DFT results

Compound & Symmetry & System & Functional & Remark & Result & experiment \\
\hline
PdPt$_4$Fe$_5$ (110) & P2/m, #10 & 4.6 Å thin film & r2SCAN meta-GGA & - & work function Φ 4.99 eV & - \\
Ta$_4$HfC$_2$N$_2$ & C2/m, #12 & - & PET-OMAD-S (machine-learned potential) & - & bulk modulus K 252 GPa & - \\
Al$_3$AgNiPt & P3m1, #156 & Ag$_\text{i}^{×}$, simulation box of 24 atoms & vdW-DF3-opt1 & doubtful: a label or description may not fit the structure that was computed & N(E) within ~0.4 eV of E$_F$ 0.357 states/eV per atom & - \\
Sn$_3$Ag$_8$ & C2/m, #12 & Ga$_\text{Sn}$ (next to 11 Ag and 1 Sn), on 1 of 9 sublattice sites & r2SCAN meta-GGA & - & N(E) within ~0.4 eV of E$_F$ 0.286 states/eV per atom & - \\
Pt$_2$WTa$_5$ & P$\bar{4}$m2, #115 & - & BEEF-vdW & - & average volume per atom 17.3 Å3/atom & - \\
PdRhBa$_6$ & C2/m, #12 & Va$_\text{Ba}^{×}$ (site 1 of 2), relative to the pure elements, supercell of 32 atoms & TM & doubtful: it includes the strain energy of another functional's geometry & ΔE$_f$ 2.10 eV & - \\
Ti6MoW3Rh2 & I4mm & - & SG4 & - & formation energy -0.29 eV per atom & - \\
ordered BaSn$_{0.75}$Ge$_{2.25}$ & Cm, #8 & - & PET-MAD-S 1.6 (machine-learned potential) & - & formation energy -0.37 eV per atom & - \\
ScCu4In3O8 & P2/m & neutral Sc-on-Cu antisite (site 2 of 2), 32-atom cell, from the pure elements & r2SCAN meta-GGA & - & ΔE$_f$ -1.42 eV & - \\
IrZrP (100) & Pnma, #62 & 9.7 Å thin film & r2SCAN+SOC & doubtful: it includes the strain energy of another functional's geometry & surface energy σ 2.44 J m⁻² & - \\
Hf2PdAl3 & P63/mmc & - & r2SCAN+rVV10 & - & N(E) within ~0.4 eV of E$_F$ 0.737 states/eV per atom & - \\
Ni$_8$Co$_2$MnFe & P$\bar{3}$1m, #162 & - & r2SCAN+rVV10 & - & N(E) within ~0.4 eV of E$_F$ 0.888 states/eV per atom; DOS spin polarization near E$_F$ -66.22 %; largest local spin magnetic moment μ$_{spin}$ 3.420 Bohr magnetons & - \\
SnWS$_4$ & - & Cr$_\text{Sn}$ in a sheet, on 1 of 6 sublattice sites & PET-OMat-S (machine-learned potential) & - & substitution energy -1.80 eV & - \\
Sc5CoAg4 & P4/mmm & (101) surface, 9.6 Å film & DFT (PBEsol) & - & N(E) within ~0.2 eV of E$_F$ 1.075 states/eV per atom; DOS spin polarization near E$_F$ 0.78 %; largest local spin magnetic moment μ$_{spin}$ 0.213 Bohr magnetons & - \\
FePO$_4$ (ferric phosphate) & P$\bar{1}$, #2 & Va$_\text{O}^{×}$ (site 1 of 4), simulation box of 36 atoms & HSE06 hybrid DFT & - & computed largest eigenvalue gap in the neighborhood of the Fermi level 2.593 eV; computed E$_{LUMO}$ − E$_{HOMO}$ 2.593 eV; net magnetic moment of the simulation cell (spin only) 0.000 Bohr magnetons; largest local spin magnetic moment μ$_{spin}$ 4.112 Bohr magnetons & - \\
ordered Sn$_{0.25}$Si$_{0.75}$ & Pm, #6 & Va$_\text{Sn}^{×}$ (site 1 of 3), 24-atom simulation cell, Si-rich chemical potentials & DFT (PBEsol) & - & ΔE$_f$ 1.13 eV & - \\
kesterite copper zinc germanium sulfide & - & Cd$_\text{Ge}$, on 1 of 4 sublattice sites & r2SCANh & - & computed largest eigenvalue gap in the neighborhood of the Fermi level 1.209 eV; computed E$_{LUMO}$ − E$_{HOMO}$ 0.000 eV & undoped Cu2ZnGeS4 (I-4): band gap = 2.11 eV (10 K, optical transmission) \\
Cu$_5$AgCo (11$\bar{2}$0) & R3m, #160 & 6.5 Å thin film & r2SCAN meta-GGA & - & DOS spin polarization near E$_F$ -19.70 %; largest local spin magnetic moment μ$_{spin}$ 2.095 Bohr magnetons & - \\
AlTi$_2$ (10$\bar{1}$0) & P6$_3$/mmc, #194 & 3.9 Å thin film & HSE12s & doubtful: it includes the strain energy of another functional's geometry & surface energy σ 2.49 J m⁻² & - \\
Cu$_8$Pt$_3$ & C2/m, #12 & - & EV93 & - & N(E) within ~0.4 eV of E$_F$ 0.368 states/eV per atom & - \\
Pb$_3$SeTe$_2$ (100) & Pmmn, #59 & 4.5 Å thin film & HSE06 hybrid DFT & - & computed energy band gap 1.61 eV & - \\
LuHf2In5 & Cmmm & - & r2SCAN+SOC & - & computed energy band gap 0.00 eV & - \\
HfNi2Te3 & C2/m & (001) surface, 14.2 Å film & DFT (PBEsol) & - & work function Φ 4.63 eV & - \\
In$_5$CoLa & P4/mmm, #123 & La$_\text{In}^{×}$ (12-fold site), relative to the pure elements, supercell of 28 atoms & HSE06 hybrid DFT & doubtful: it includes the strain energy of another functional's geometry & ΔE$_f$ 1.22 eV & - \\
Bi$_3$La$_7$N$_2$ & I4/mmm, #139 & Bi$_\text{La}^{×}$ (site 1 of 3), relative to the pure elements, supercell of 24 atoms & HSE06 hybrid DFT & doubtful: it includes the strain energy of another functional's geometry & ΔE$_f$ 0.15 eV & - \\
Ta3Sn & Pm-3n & - & vdW-DF3-opt2 & - & average volume per atom 18.4 Å3/atom & volume = 18.36 Å³/atom (diffraction) \\
Ru4Ni3 & C2/m & - & r2SCAN meta-GGA & - & lattice constant a 8.575 angstrom; b-axis lattice constant 2.635 angstrom; unit cell dimension c 7.648 angstrom; crystallographic density D$_x$ 11.21 g/cm^3; mean NN distance 2.542 angstrom; β (conventional cell) 95.66 ° & - \\
TaNb3Co8Ga4 & Pm-3m & - & DFT (PBEsol) & - & crystallographic density D$_x$ 9.894 g/cm^3; mean NN distance 2.543 angstrom; lattice constant a 5.878 angstrom; Ta–neighbour distance averaged over the 8 closest atoms 2.541 angstrom; Nb–neighbour distance averaged over the 8 closest atoms 2.547 angstrom & - \\
AgMg$_2$GeTe$_4$ & I$\bar{4}$2m, #121 & Va$_\text{Ag}^{×}$, relative to the pure elements, supercell of 32 atoms & DFT-LDA & doubtful: it includes the strain energy of another functional's geometry & ΔE$_f$ 0.25 eV & - \\
WSTe & R3m, #160 & atomically thin sheet, 4-layer & HISS & - & computed energy band gap 1.00 eV & - \\
Zn$_4$MoTi$_5$ (110) & P4/mmm, #123 & 6.7 Å thin film & DFT (PBEsol) & - & surface energy σ 2.11 J m⁻² & - \\
Ta$_2$Se & P4/nmm, #129 & Na$_\text{Ta}$ (13-fold site), on 1 of 16 sublattice sites & rVV10 & - & substitution energy 0.48 eV & - \\